## FeGa2Te4 (P-42m), -3.6% axial strain along [001] at fixed cross-section
HSE06 results
remark: not the ground state
largest local spin magnetic moment μ_spin: 3.588 Bohr magnetons
E_strained − E_unstrained: 6.414 meV atom⁻¹
longitudinal stress in uniaxial tension (+) or compression (−): -1.869 GPa

## ScFeIn (I4mm)
HSE06 results
largest local spin magnetic moment μ_spin: 2.666 Bohr magnetons

## Mg3Mn3Se4Te2 (P3m1)
PBEsol+SOC results
remark: not the ground state
largest local spin magnetic moment μ_spin: 4.331 Bohr magnetons
maximum absolute m_orb over all atomic sites: 0.033 Bohr magnetons

## CaNi4O8 (R-3m), -1.5% axial strain along [0001] at fixed cross-section
HSE06 results
largest local spin magnetic moment μ_spin: 1.732 Bohr magnetons
E_strained − E_unstrained: 1.203 meV atom⁻¹
longitudinal stress in uniaxial tension (+) or compression (−): -2.192 GPa

## Cu2SnGeO6 (Pmm2)
v2-sregTM results
remark: not the ground state
largest local spin magnetic moment μ_spin: 0.665 Bohr magnetons

## TaIrCoAl (R3m), (110) biaxial strain, ε = -3%
HSE06 results
largest local spin magnetic moment μ_spin: 1.776 Bohr magnetons

## Mn2HgSeTe2 (Cm)
HSE12s results
remark: not the ground state
largest local spin magnetic moment μ_spin: 4.693 Bohr magnetons

## RbCrTeS (Cm)
HLE16 results
largest local spin magnetic moment μ_spin: 3.883 Bohr magnetons

## CdLa2VO6 (R-3), in the MgLa2VO6 lattice
MS-PBEl results
largest local spin magnetic moment μ_spin: 0.916 Bohr magnetons

## Cu4Fe2SiGeS8 (Pm)
HSE06 results
largest local spin magnetic moment μ_spin: 3.534 Bohr magnetons

## VMoO5 (P4/n)
r²SCAN+D3(BJ)-ATM results
largest local spin magnetic moment μ_spin: 0.724 Bohr magnetons
expt.: ordered moment 0.41 μB (for V, 2 K, neutron powder diffraction)

## BaMnSO (P21/m)
LDA+U results
largest local spin magnetic moment μ_spin: 4.440 Bohr magnetons